Calculated properties

KAg2AsO4 in No. 121, -1.5% uniaxial strain along [110]
functional: DFT (PBE)
mean atomic volume: 16.2 Å^3/atom
measured: unstrained KAg2AsO4 (I-42m): volume = 15.42 Å³/atom (293 K, diffraction)

WNiSi in No. 38
functional: DFT (PBEsol)
mean atomic volume: 12.2 Å^3/atom

SnSiO4 in Pmn21
functional: DFT (PBEsol)
mean atomic volume: 9.9 Å^3/atom

Ba2TiSnO6 in No. 123, +1.2% biaxial strain in the (001) plane
functional: PET-MAD-S 1.6 (machine-learned potential)
mean atomic volume: 13.7 Å^3/atom

NiCdO4 in No. 74, at 9 GPa
functional: DFT (PBEsol)
mean atomic volume: 12.0 Å^3/atom

Li2BC2 in No. 139
functional: PET-OMAD-S (machine-learned potential)
mean atomic volume: 9.5 Å^3/atom

YTlS2 in No. 194
functional: DFT (PBEsol)
mean atomic volume: 25.0 Å^3/atom

Ta2WMo2 in No. 69
functional: DFT (PBEsol)
mean atomic volume: 16.2 Å^3/atom

PbTiO2Te in Pmm2
functional: DFT (PBEsol)
mean atomic volume: 20.1 Å^3/atom

Ti3IrSi4 in Pm, -1% biaxial strain in the (001) plane
functional: DFT (PBEsol)
mean atomic volume: 14.0 Å^3/atom

4H-barium ruthenate, +3% biaxial strain in the (0001) plane
functional: DFT (PBE)
mean atomic volume: 14.8 Å^3/atom
measured: unstrained BaRuO3 (R-3m): volume = 13.78 Å³/atom (diffraction)

HgCd3S3Se in No. 156
functional: PET-OMat-S (machine-learned potential)
mean atomic volume: 27.3 Å^3/atom

Ti2SiGeO8 in No. 44, -3% biaxial strain in the (001) plane
functional: DFT (PBEsol)
mean atomic volume: 9.1 Å^3/atom

ZrCu in No. 221, +0.75% biaxial strain in the (001) plane
functional: EAM (force field)
mean atomic volume: 16.3 Å^3/atom

aluminum antimonate in No. 154
functional: SevenNet-l3i5+D3(BJ) (machine-learned potential)
mean atomic volume: 14.8 Å^3/atom

Na2Pb2Cl3I3 in P-4m2, at 1 GPa
functional: DFT-LDA
mean atomic volume: 36.9 Å^3/atom

chromium(III) telluride in No. 148
functional: DFT (PBEsol)
mean atomic volume: 23.7 Å^3/atom
measured: Cr2Te3 (P-31c): volume = 24.27 Å³/atom (diffraction)

VGa3 in No. 223, at 20 GPa
functional: MACE-MPA-0 (machine-learned potential)
remark: not the ground state
mean atomic volume: 13.5 Å^3/atom

Ti3MoAl8 in Amm2, +1.5% uniaxial strain along [100]
functional: DFT (PBEsol)
mean atomic volume: 15.5 Å^3/atom

phosphorus trichloride in No. 173
functional: r²SCAN+D3(BJ)
remark: doubtful
mean atomic volume: 28.9 Å^3/atom

ordered In0.25Ga0.75As in No. 8, Cm order with 46% unlike pairs
functional: GFN1-xTB (tight binding)
mean atomic volume: 24.3 Å^3/atom

ordered Sc0.75In0.25N in No. 166, -3% uniaxial strain along [0001]
functional: PET-MAD-S 1.6 (machine-learned potential)
mean atomic volume: 11.4 Å^3/atom

Sr2RuNbO6 in No. 123, -1.5% biaxial strain in the (001) plane
functional: MACE-MPA-0 (machine-learned potential)
mean atomic volume: 13.1 Å^3/atom

hexagonal delafossite copper scandium oxide, -2% biaxial strain in the (0001) plane
functional: PET-OMat-S (machine-learned potential)
mean atomic volume: 12.7 Å^3/atom
measured: unstrained CuScO2 (P63/mmc): volume = 12.79 Å³/atom (250 K, diffraction)

LiCuCl2 in No. 123
functional: DFT (PBEsol)
mean atomic volume: 15.9 Å^3/atom

marcasite-type RuAs2 in Pnnm
functional: DFT (PBEsol)
mean atomic volume: 16.6 Å^3/atom
measured: volume = 16.61 Å³/atom (diffraction)

KLaTiO4 in No. 129
functional: TPSS
mean atomic volume: 14.4 Å^3/atom
measured: volume = 14.20 Å³/atom (298 K, diffraction)

alpha-quartz silica
functional: rev-vdW-DF2
mean atomic volume: 12.4 Å^3/atom
measured: volume = 12.55 Å³/atom (diffraction)

TaNb2N3 in No. 8, +3% biaxial strain in the (001) plane
functional: DFT (PBE)
mean atomic volume: 11.4 Å^3/atom

zinc-blende gallium antimonide in No. 216
functional: PET-OMat-S (machine-learned potential)
mean atomic volume: 30.0 Å^3/atom

HfNi4Sn in No. 216
functional: PET-OMAD-S (machine-learned potential)
mean atomic volume: 13.2 Å^3/atom

Si2GeP4 in P21/m
functional: MACE-MPA-0 (machine-learned potential)
mean atomic volume: 21.9 Å^3/atom